First-principles data

monoclinic Sc6SeSi2Te3 (C2/m)
functional: r2SCAN
plasma energy: 3.20 eV
Fermi velocity v_F (rms): 4.75 ×10⁵ m/s
electrical resistivity times electron MFP: 23.8 ×10⁻¹⁶ Ω m²
lowest Drude plasma frequency: 2.45 eV
maximum plasma frequency: 3.69 eV
ρλ along the most favorable axis: 18.6 ×10⁻¹⁶ Ω m²

orthorhombic AgPt2Y3 (Cmmm)
functional: r2SCAN
remark: metallic, and in good metals electrons carry most of the heat
Pugh's ratio B/G: 2.92
longitudinal acoustic velocity: 3.94 km s⁻¹
transverse sound velocity: 1.91 km s⁻¹
average sound velocity: 2.15 km s⁻¹
θ_D: 229 K
κ_L,min: 0.55 W m-1 K-1

monoclinic Ga2Mg7Zn2 (C2/m)
functional: r2SCAN
Ga quadrupolar coupling magnitude: 18.3 MHz
Ga NQR frequency ν_NQR (highest line): 9.42 MHz

monoclinic As2CsInZn (C2/m)
functional: r2SCAN+rVV10 shifted to the HSE06 gap
refractive index in the long-wavelength limit: 2.99
high-frequency dielectric constant: 8.91
n at 589 nm: 3.48
zero-frequency electronic birefringence Δn(0): 0.310
Δn at 589 nm: 0.695
lowest photon energy with direct absorption coefficient α_dir ≥ 1 μm⁻¹: 1.29 eV

tetragonal CuHf3Pd12 (P4/mmm)
functional: r2SCAN
Fermi-level DOS projected onto Hf 5d orbitals (per eV per Hf atom): 0.22
Fermi-level DOS projected onto Pd 4d orbitals (per eV per Pd atom): 0.35
Fermi-level DOS projected onto Cu 3d orbitals (per eV per Cu atom): 0.27

orthorhombic AcLiN4Th2 (Cmcm)
functional: r2SCAN
m_h* (∥ a): 0.60 m_0
m*_h,b: 0.77 m_0
hole eff. mass (c direction): 1.9 m_0

tetragonal CuMg30O32Sr (P4/mmm)
functional: r2SCAN
nearest-neighbour Cu–O distance: 1.90 Å
nearest-neighbour Mg–O distance: 1.96 Å
nearest-neighbour Sr–O distance: 2.30 Å

triclinic HO6P2Tl (P-1)
functional: r2SCAN
principal component of the electric field gradient at the thallium site: 5.99 ×10²¹ V/m²
asymmetry parameter of the electric field gradient at Tl: 0.83
principal component of the electric field gradient at the hydrogen site: 1.88 ×10²¹ V/m²
asymmetry parameter of the electric field gradient at H: 0.17
H quadrupolar coupling magnitude: 0.130 MHz
H NQR frequency ν_NQR (highest line): 0.103 MHz

Pd6Au2Ga (P42/mnm)
functional: r2SCAN
colour parameter L*: 82
redness (a*): 0.00
b* value: 6
C*: 6

tetragonal O2PuTeY (I4mm)
functional: r2SCAN
O 2p orbital occupancy per atom: 4.8
occupied O 2p band center relative to the valence band maximum: -4.97 eV
Te 5s orbital occupancy per atom: 1.6
occupied Te 5s band center relative to the valence band maximum: -11.32 eV
Te 5p orbital occupancy per atom: 4.6
occupied Te 5p band center relative to the valence band maximum: -2.79 eV

monoclinic AsIrSb (P21/c)
functional: r2SCAN
As 4s orbital occupancy per atom: 1.7
occupied As 4s band center relative to the valence band maximum: -11.37 eV
As 4p orbital occupancy per atom: 3.5
occupied As 4p band center relative to the valence band maximum: -3.77 eV

orthorhombic MgO4Ti2 (Imma)
functional: HSE06
highest Ti on-site moment magnitude within atom-centered spheres: 0.68 Bohr magnetons

Ba3PtIn3Sn2 (P-62m)
functional: r2SCAN
optical absorption per unit volume of a small spherical particle in water between 400 and 700 nm: 17 μm²/μm³
optical absorption per unit volume of a small spherical particle in water between 700 and 1350 nm: 4.6 μm²/μm³

rhombohedral Co6FeNi2Y3 (R-3m)
functional: r2SCAN
Ni 3d orbital occupancy per atom: 8.8
centre of gravity of the occupied Ni 3d states with respect to the Fermi energy: -2.04 eV

orthorhombic La2Pt5Zn5 (Pmmm)
functional: r2SCAN
spectral extent of optical hyperbolicity: 0.00 eV
mean imaginary part of the interband dielectric function from 800 to 2500 nm: 39

K3Ce3CrS8 (R-3m)
functional: r2SCAN+rVV10
total magnetic moment per atom: 0.33 Bohr magnetons per atom

monoclinic pyridine iodine monochloride (C5H5NICl) (P21/m)
functional: HSE06
calculated E_g^dir: 3.09 eV
calculated E_gap with SO coupling: 2.83 eV
calculated lowest direct energy gap with spin–orbit effects: 2.86 eV

tetragonal Bi2InZr2 (P4/mbm)
functional: r2SCAN+rVV10
position of the reflectivity dip: 550 nm
minimum reflectance of the dip: 48 %

beta-SeTi2
functional: r2SCAN
mean atomic volume: 16.2 Å³ per atom
experiment: SeTi2 (Pnnm): volume = 16.46 Å³/atom (diffraction)

orthorhombic BrGd3O8Si2 (Ima2)
functional: r2SCAN
energy separation to the next valence band of the same spin: 0.13 eV

monoclinic Ac2Na3S6Tb (C2/m)
functional: r2SCAN+rVV10
CBM effective mass: 0.59 m_0

orthorhombic Cl8Np2O (Immm)
functional: r2SCAN+rVV10
total magnetic moment per atom: 0.00 Bohr magnetons per atom

Rb2NaPbCl5 (Cmc21)
functional: r2SCAN+rVV10
calculated band-gap energy: 3.78 eV

monoclinic Na3O6Pb2Tc (C2/m)
functional: r2SCAN
calculated band-gap energy: 0.00 eV

orthorhombic CeFrSe3Zn (Cmcm)
functional: r2SCAN+rVV10 shifted to the HSE06 gap
refractive index in the long-wavelength limit: 2.11
high-frequency dielectric constant: 4.46
n at 589 nm: 2.18
zero-frequency electronic birefringence Δn(0): 0.091
Δn at 589 nm: 0.105
Abbe number: 24

monoclinic C5H6N4O4 (P21/c)
functional: r2SCAN+rVV10
mean Bader charge on carbon atoms: 0.20 e
mean Bader charge on hydrogen atoms: 0.21 e
mean Bader charge on oxygen atoms: -0.51 e
mean Bader charge on nitrogen atoms: -0.06 e

orthorhombic NO3PSr2 (Pnma)
functional: GW (G₀W₀@r2SCAN)
calculated E_g^dir: 6.26 eV
quasiparticle weight at the valence band maximum: 0.80
Z factor at the conduction band edge: 0.86
calculated E_gap with SO coupling: 6.25 eV
calculated lowest direct energy gap with spin–orbit effects: 6.26 eV

HfS2 (Fd-3m)
functional: HSE06
calculated band-gap energy: 1.43 eV
experiment: HfS2 (C6): band gap = 1.96 eV (indirect)

monoclinic C10H22N2O4Zn (C2/c)
functional: r2SCAN+rVV10
mean atomic volume: 8.1 Å³ per atom

C5H8LiNO4 (P1)
functional: r2SCAN+rVV10
CBM effective mass: 6.40 m_0

BeHI (Cmc21)
functional: r2SCAN+rVV10
nearest-neighbour Be–H distance: 1.42 Å
nearest-neighbour Be–I distance: 2.41 Å

tetragonal B2Hf2NbRu5 (P4/mbm)
functional: r2SCAN
B 2p orbital occupancy per atom: 2.4
centre of gravity of the occupied B 2p states with respect to the Fermi energy: -4.13 eV